Calculated properties

[DFT-PBEsol] NiFe2 (C2/m, #12), (001) biaxial strain, ε = -0.5%: volume = 10.8 Å³ per atom
[PBE+U] V2MnCsO7 (P2/c, #13): net moment = 0.36 μB per atom
[DFT-PBE] manganese selenide (P6_3/mmc, #194), (10-10) biaxial strain, ε = +1.5%: lowest optical phonon at the zone centre (negative if imaginary) = 73.48 cm⁻¹
[DFT-PBE] TiHfSi (P63/mmc) (remark: without LO-TO splitting): top optical phonon = 335 cm⁻¹
[PBE+D3(BJ)] Mo4S3Se5 (P3m1), P3m1 order with 10% unlike pairs: density = 6.449 g/cm³, mean distance to the nearest neighbour = 2.475 Å, lattice constant a = 3.227 Å, lattice constant c = 24.98 Å
[r2SCAN+rVV10] SnTiPb2O6 (P4/mmm, #123) (remark: doubtful): mean electron mass = 0.76 electron masses
[PBE+U] CuFe3O2F6 (P21/c): largest spin moment on one atom = 4.310 μB
[HSE06@PBE] Zr3Ge3N8 (Imm2, #44): calculated band gap = 1.73 eV
[DFT-PBE] NbCu2KSe4 (Ama2, #40), P = 4 GPa (remark: doubtful): hole mass (harmonic mean over directions) = 0.910 m_e
[SCAN] wurtzite MgO (P63mc), at 1.5 GPa: mean electron mass = 0.37 electron masses
[DFT-HSE06] InZnGaO4 (R3m, #160), P = 7.5 GPa: calculated band gap = 3.18 eV [lab value: InZnGaO4 (R-3m) at ambient pressure: band gap = 3.27 eV (powder, optical gap)]
[DFT-PBE] VHfN2 (P4/mmm, #123): density of states within about 0.2 eV of the Fermi level = 0.698 states/eV per atom, mean Fermi velocity = 4.044 10⁵ m/s, spin polarisation near the Fermi level = 42.27 %, largest spin moment on one atom = 1.003 μB
[DFT-PBE] TaCu (P4/mmm): density of states within about 0.2 eV of the Fermi level = 0.894 states/eV per atom, shear modulus (Hill average) = 53.86 GPa, Young's modulus (Hill average) = 146.6 GPa, elastic constant C11 = 234.9 GPa, elastic constant C12 = 160.0 GPa, elastic constant C13 = 140.1 GPa
[PBE+D3(BJ)] Zn3Cs2N2Se (P6/mmm, #191) (remark: doubtful: it includes the strain energy of another functional's geometry): energy of formation = -0.11 eV per atom
[SevenNet-0 (machine-learned potential)] wurtzite CdS (P63mc), +0.8% biaxial strain in the (0001) plane: volume = 26.5 Å³ per atom [lab value: unstrained CdS (P63mc): volume = 25.12 Å³/atom (diffraction)]
[DFT (LDA)] wurtzite aluminum arsenide: shear modulus (Hill average) = 41.56 GPa, Young's modulus (Hill average) = 105.1 GPa, elastic constant C11 = 135.6 GPa, elastic constant C12 = 50.35 GPa, elastic constant C13 = 35.86 GPa [lab value: AlAs (F-43m): shear modulus = 44 GPa, Young's modulus = 116 GPa]